Simulation summary

Compound & Space group & Case & Functional & Remark & Result & measured \\
\hline
Cd2ZnTe3 & Pm & - & AM05 & - & calculated widest DOS gap near the Fermi level E$_{F}$ 0.916 eV; calculated HOMO-LUMO energy gap ΔE$_{HL}$ 0.916 eV & - \\
Mg$_{3}$N$_{2}$ & Ia$\bar{3}$ & manganese substituting for magnesium (Mn$_\text{Mg}$), 1/24 substitution & HSEsol & - & calculated widest DOS gap near the Fermi level E$_{F}$ 2.011 eV; calculated HOMO-LUMO energy gap ΔE$_{HL}$ 2.011 eV; total magnetization of the cell 5 μ_B; maximum atom-resolved spin moment 4.328 μ_B & undoped Mg3N2 (Ia-3): band gap = 2.8 eV \\
SrIn$_{2}$N$_{2}$ & P6$_{3}$/mmc & - & HLE17 & - & calculated widest DOS gap near the Fermi level E$_{F}$ 0.513 eV; calculated HOMO-LUMO energy gap ΔE$_{HL}$ 0.513 eV & - \\
Mg$_{3}$BN$_{3}$ & P6$_{3}$/mmc & manganese substituting for magnesium (Mn$_\text{Mg}$) (3-fold site), 1/24 substitution & B1WC & doubtful & calculated widest DOS gap near the Fermi level E$_{F}$ 1.071 eV & - \\
Cd$_{5}$CuZnSTe$_{6}$ & P1 & mid pair & HSE06 & - & calculated widest DOS gap near the Fermi level E$_{F}$ 1.276 eV; calculated HOMO-LUMO energy gap ΔE$_{HL}$ 0.000 eV & - \\
BaNiO3 (barium nickelate) & P6_3mc & - & r2SCAN & doubtful & calculated widest DOS gap near the Fermi level E$_{F}$ 1.589 eV; calculated HOMO-LUMO energy gap ΔE$_{HL}$ 1.589 eV & - \\
PbSn$_{5}$Se$_{6}$ & C2/m & neutral interstitial argon atom (Ar$_\text{i}$), 36 atoms per supercell & HSE06 & doubtful: the cells may differ in a second way, such as a distortion that only some of them made, so their differences needn't come from the stated change & calculated widest DOS gap near the Fermi level E$_{F}$ 0.402 eV; calculated HOMO-LUMO energy gap ΔE$_{HL}$ 0.402 eV & - \\
Al$_{6}$BP$_{7}$ & R3m & - & r2SCAN & - & calculated widest DOS gap near the Fermi level E$_{F}$ 1.312 eV; calculated HOMO-LUMO energy gap ΔE$_{HL}$ 1.312 eV & - \\